We ran r2SCAN meta-GGA on Ti$_3$Re$_2$AuHg in I4mm and found that its net magnetic moment is 0.00 μB per atom.

When VSb$_3$O$_6$(SO$_4$)$_4$ in P1 is calculated with r2SCAN+rVV10, the density is 4.13 g/cm³, the energy above competing phases is 11 meV/atom and the cohesive energy is 4.44 eV/atom.

When YIrZn in Cmcm is calculated with r2SCAN meta-GGA, the bulk modulus is 126 GPa.

We ran r2SCAN meta-GGA on the (001) surface plane of CuRu$_2$Br$_6$ in Cm (slab: large) and found that its adsorption energy of H by r2SCAN is 0.48 eV, its adsorption energy of CO by r2SCAN is -0.66 eV and its adsorption energy of H less that of CO by r2SCAN is 1.14 eV.

When RuInSi$_2$P$_5$ in P1 is calculated with r2SCAN meta-GGA, the volume is 17.7 Å³ per atom.

We ran r2SCAN+U on LiCaMnV$_2$(PO$_4$)$_3$ in Cc and found that its volume is 11.4 Å³ per atom.

We ran RPA, on RPBE's structures on the (112) surface plane of CaLaPd$_2$Sb in Imm2 (sites: 2) and found that its adsorption energy of H in the RPA is -0.40 eV, its adsorption energy of CO in the RPA is -0.59 eV and its adsorption energy of H less that of CO in the RPA is 0.19 eV.

We ran r2SCAN meta-GGA on the (101) surface plane of NiGa$_2$ in I4/mmm (no spin) and found that its surface energy is 1.44 J/m².

We ran r2SCAN+D4 on Au1 Bi2 Pt2 Te4 in C2/m and found that its bulk modulus is 52 GPa.

When Li$_3$IrPd$_4$Cd$_4$In$_4$ in P$\bar{4}$3m is calculated with r2SCAN+rVV10, the density is 9.52 g/cm³, the energy above competing phases is 18 meV/atom, the cohesive energy is 3.33 eV/atom and the states at Fermi level is 0.34 per eV per atom.

We ran r2SCAN meta-GGA on Na$_2$As$_7$Te$_{12}$ in C2/m and found that its volume is 28.7 Å³ per atom.

We ran r2SCAN meta-GGA on LiZr$_3$Cd$_3$TlB$_4$ in P3m1 and found that its volume is 16.1 Å³ per atom.

When RbW$_2$O$_5$ in Pnma is calculated with r2SCAN meta-GGA, the density is 7.43 g/cm³, the energy above competing phases is 212 meV/atom, the cohesive energy is 5.90 eV/atom and the states at Fermi level is 0.07 per eV per atom.

When YRh6As4 in P-6m2 is calculated with r2SCAN meta-GGA, the net magnetic moment is 0.00 μB per atom.

When SnO2 in Pnma is calculated with r2SCAN meta-GGA, the volume is 13.2 Å³ per atom. When SnO2 (P42/mnm) is measured, the volume is 11.91 Å³/atom (diffraction).

We ran HSE06 hybrid DFT on Rb$_2$GdLuO$_4$ in P2/m and found that its formation energy is -2.70 eV per atom.

When Na$_2$BiTaO$_6$ in P2$_1$/c is calculated with r2SCAN+rVV10, the volume is 12.1 Å³ per atom.

We ran DFT (PBEsol) on potassium bismuth disulfide in C2/c and found that its formation energy is -0.77 eV per atom.

We ran r2SCAN meta-GGA on Pd$_9$Zn$_8$Si$_2$ in P4/mmm and found that its bulk modulus is 153 GPa.

We ran r2SCAN+rVV10 on wurtzite cuprous iodide in P6$_3$mc (remark: with spin-orbit coupling) and found that its energy above competing phases is 36 meV/atom.

When Ca$_7$Bi$_2$SiO$_6$ in Ccce is calculated with r2SCAN meta-GGA, the calculated band gap is 1.58 eV.

When interstitial H in MgGa2N2 in P63/mmc is calculated with r2SCAN meta-GGA (remark: may include the filling of a band), the binding energy of one added H atom is -1.78 eV.

When KSr$_4$Ti$_2$Ta$_6$Ru$_{16}$Sn$_8$ in I4/mmm is calculated with r2SCAN+rVV10, the mean surface energy of the equilibrium shape is 0.63 J/m², the share of the equilibrium shape on its main form of face is 77 %, the flatness of the equilibrium shape is 6.47, the elongation of the equilibrium shape is 1, the sphericity of the equilibrium shape is 0.54 and the formation energy of a 5 nm particle is -0.306 eV per atom.

We ran r2SCAN+rVV10 on the (201) surface plane of Ba$_2$InBi$_2$F in P2$_1$2$_1$2$_1$ and found that its surface energy is 0.63 J/m².